Calculated properties

DFT-PBE gives neutral zirconium on the lead site (ZrPb) in Pb2ZrTiO6 (space group No. 25) (30-atom supercell, referenced to the pure elements) a defect formation energy of -2.01 eV. r2SCAN+D3(BJ) predicts that Li (space group Im-3m) has a density of states within about 0.4 eV of the Fermi level of 0.430 states/eV per atom. HSE06+D3(BJ)-ATM gives the (10-10) wurtzite AlN surface (space group No. 186) (16.2 Å thick) an electron affinity of 2.40 eV. As measured, AlN (P63mc) has an electron affinity of 1.9 eV. PET-OMat-S (machine-learned potential) predicts that NbMo (space group No. 141) has an energy of formation of -0.06 eV/atom. PBE+rVV10L gives the (110) rock salt BaTe surface (space group No. 225) (12.3 Å thick) an ionization energy of 3.87 eV. Measurements on BaTe (cubic, Fm-3m) find an ionisation energy of 4.8 eV (298 K, photoelectric threshold). hybrid DFT (HSE06) gives tin-site hafnium (HfSn) in CuCrSnS4 (space group No. 74) (1 of 4 replaced) a computed widest gap near the Fermi level of 0.987 eV, a computed gap between filled and empty levels of 0.987 eV, a net spin moment of the cell of 0.000 μB and a largest spin moment on one atom of 2.984 μB. Experimentally, undoped CuCrSnS4 (cubic, Fd-3m) has a band gap of 0.9 eV. PET-OMAD-S (machine-learned potential) gives the (11-20) surface of Si3GeSn2 (space group P3m1) (6.1 Å film, hydrogen-capped) a surface energy relative to the bulk and H2 molecules of 0.116 J/m². DFT-PBEsol predicts that Ba2SrTi3O9 (space group No. 164) has a mean electron mass of 0.56 m_e. PET-MAD-S 1.6 (machine-learned potential) predicts that strontium-site lanthanum (LaSr) in Sr2TiRuO6 (space group No. 123) (1 of 8 replaced) has a substitution energy of -1.94 eV. SevenNet-0 (machine-learned potential) gives the (010) PdNiSi2 surface (space group No. 31) (5.4 Å thick) a surface energy of 1.09 J/m2. DFT-PBE predicts that the (110) ZnTe surface (space group No. 216) (4.4 Å thick) has a computed band gap of 2.32 eV. Measurements on bulk ZnTe (F-43m) find a band gap of 2.39 eV (2 K). DFT-PBE predicts that neutral lithium on the germanium site (LiGe) in LiB4Ge (space group No. 47) (simulation box of 24 atoms) has a mean outward shift of the defect site's first shell of neighbours of -0.018 Å and a largest shift of a host atom of 0.093 Å.